Computed values

formula	symmetry	case	lab value	method	remark	result
RuCoSi₄	R3̄m, no. 166	at 20 GPa	-	DFT (PBE)	-	electronic DOS in a window of about ±0.2 eV centered on the Fermi energy 0.322 states/eV per atom
SnGe₇Se₈	Cm, no. 8	+2% uniaxial strain along [100], other dimensions held	-	rev-vdW-DF2	-	E(ε) − E(0) 0.912 meV per atom; applied uniaxial stress (σ > 0 for tension) 0.670 GPa
Cd₂ZnSe₃	P3m1, no. 156	+1.5% biaxial strain in the (11-20) plane	unstrained Cd2ZnSe3 (alloy, P63mc): band gap = 1.99 eV (295 K, photoluminescence)	HSE06@PBE	-	computed minimum direct energy gap 1.366 eV
Be₂GaN₂Cl	P6̄m2, no. 187	-	-	DFT (PBE)	-	effective mass of electrons 0.67 m_0
huntite-type GdGa₃B₄O₁₂	-	-	-	PBE+U	-	length of lattice vector a 9.575 angstrom; c lattice constant 7.582 angstrom
NiGeC	F4̄3m, no. 216	on the lattice of NiSiC	-	DFT (PBEsol)	-	computed band gap E_g 0.00 eV
WIrO6	P4/mmm	-	-	PET-MAD-S 1.6 (machine-learned potential)	-	Voigt–Reuss–Hill shear modulus 118.1 GPa; VRH Young's modulus 301.2 GPa; elastic constant C11 376.8 GPa; elastic constant C12 254.1 GPa; elastic constant C13 45.48 GPa; elastic constant C33 568.0 GPa
Ge3Si3N8	Cc	-	-	GLLB-SC	doubtful	direction-averaged hole mass m_h (harmonic mean) 1.388 m_0
FePt2Ni3	P4/mmm	-	-	DFT (PBEsol)	-	net magnetic moment μ 0.86 μ_B/atom
Ti₂Sn₂S₇Se	-	two-dimensional crystal, +3.2% uniaxial strain along a shortest lattice vector	-	MS2	-	electron work function 6.19 eV
wurtzite InAs	P63mc	-	InAs (F-43m): volume = 27.79 Å³/atom (diffraction)	SevenNet-l3i5 (machine-learned potential)	-	volume 29.6 A^3/atom
NaBi	P4/mmm	at 1.5 GPa	-	revPBE	-	lowest optical phonon frequency at Γ (imaginary shown as negative) 105.5 1/cm
SnS₂	Fd3̄m, no. 227	-	SnS2 (P-3m1): smallest direct gap = 2.88 eV (optical measurement)	DFT-LDA	-	computed minimum direct energy gap 1.069 eV
Sn₃GeSi₂N₈	Imm2, no. 44	-1.6% biaxial strain in the (010) plane	-	DFT (PBEsol)	-	effective mass of electrons 0.21 m_0
PtTl₄	Im3̄m, no. 229	at 4 GPa	-	LAK	-	electronic DOS in a window of about ±0.2 eV centered on the Fermi energy 0.646 states/eV per atom
MgLu₄Pd₂Zn	R3̄m, no. 166	+2.4% biaxial strain in the (0001) plane	-	MACE-MPA-0 (machine-learned potential)	-	E(ε) − E(0) 9.513 meV per atom; avg. in-plane stress (+ = tension) 2.874 GPa